Calculated properties

- orthorhombic PdSr₃ (space group Cmcm), Ca(Sr) (14-fold site), 1 of 18 replaced: r²SCAN+SOC N(E) within ~0.4 eV of EF 0.695 states/eV per atom
- alpha-AlCuBr₄ (space group P4̄2c), (101) face, 10.0 Å thick: HSE12 computed Eg^dir 4.777 eV; vs lab value: bulk AlCuBr4 (P-42c): optical gap = 4.39 eV (powder, diffuse reflectance onset)
- tetragonal RbO₈ (space group P4/mmm), neutral Hᵢ, 36-site supercell: r²SCAN+D3(BJ) N(E) within ~0.4 eV of EF 0.455 states/eV per atom
- NaLiTe (space group Pnma), (010) surface, 6.8 Å film: rSCAN EA 2.6 eV